First-principles data

| formula | space group | system | method | remark | highest optical phonon frequency at Γ [cm⁻¹] | expt. |
|---|---|---|---|---|---|---|
| CS14 | No. 166 | - | HSE06+D3 | without LO-TO splitting | 1569 | - |
| PdAuAgIn | No. 119 | -2.4% biaxial strain in the (100) plane | GGA-PBEsol | without LO-TO splitting | 179 | - |
| CdZn3W4O16 | No. 3 | on the lattice of MgZn3W4O16 | r²SCAN | without LO-TO splitting | 923 | - |
| InGa4P3As2 | R3m | +1.5% uniaxial strain along [11-20], other dimensions held | HSE | without LO-TO splitting | 380 | - |
| In2Ga2PAs3 | No. 156 | at 4 GPa | r²SCAN | without LO-TO splitting | 350 | - |
| Hf4P | No. 221 | - | GGA-PBEsol | without LO-TO splitting | 506 | - |
| InAl3P2As2 | No. 115 | +1% uniaxial strain along [110] | GGA-PBEsol | without LO-TO splitting | 415 | - |
| Ta3Nb5Pt2 | No. 38 | +3.6% shear strain between [010] and [100] | PET-MAD-S 1.6 (machine-learned potential) | without LO-TO splitting | 230 | - |
| WTi3C4 | Amm2 | - | GGA-PBEsol | without LO-TO splitting | 764 | - |
| Ca2AuCu | No. 123 | - | GGA-PBEsol | without LO-TO splitting | 205 | - |
| TiBiS2 | No. 187 | +1.8% shear strain between [11-20] and [0001] | GGA-PBEsol | without LO-TO splitting | 411 | - |
| GeHf3C3Sn | Pmm2 | - | rVV10 | without LO-TO splitting | 652 | - |
| Sc2Co3Al | No. 166 | - | HSE | doubtful: it relaxed to a cell whose proportions differ from the given one's by over 8%; without LO-TO splitting | 459 | - |
| β-gallium oxide | - | -1.5% biaxial strain in the (010) plane | r²SCAN | without LO-TO splitting | 786 | unstrained Ga2O3 (monoclinic beta, C2/m): highest zone-centre phonon = 766.7 cm⁻¹ (single crystal, 300 K, Raman scattering) |
| Li2Be2PSb | No. 99 | - | GGA-PBEsol | without LO-TO splitting | 546 | - |
| α-platinum dioxide | No. 164 | - | LDA | without LO-TO splitting | 580 | highest zone-centre phonon = 560 cm⁻¹ (α, Eg, highest of Raman-active modes only, Raman scattering) |
| Sr3Ag2Mg2P4 | No. 164 | -2% biaxial strain in the (10-10) plane | r²SCAN | without LO-TO splitting | 356 | - |
| Cs3TeO4H | No. 215 | - | HSE | without LO-TO splitting | 802 | - |
| MoCo2Au2 | No. 164 | - | SevenNet-l3i5 (machine-learned potential) | without LO-TO splitting | 226 | - |
| CdN6 | No. 5 | +1.2% uniaxial strain along [100] | r²SCAN | without LO-TO splitting | 2186 | - |
| HgBeC4N4S4 | I-4 | - | r²SCAN | without LO-TO splitting | 2239 | - |
| Nb2SnSe6 | No. 164 | - | rev-vdW-DF2 | without LO-TO splitting | 278 | - |
| 1T-vanadium ditelluride | No. 164 | +4.5% shear strain between [1-100] and [11-20] | HSE06+D3(BJ) | without LO-TO splitting | 290 | - |
| cadmium selenide | No. 160 | -3% uniaxial strain along [1-100] | HSE | without LO-TO splitting | 201 | - |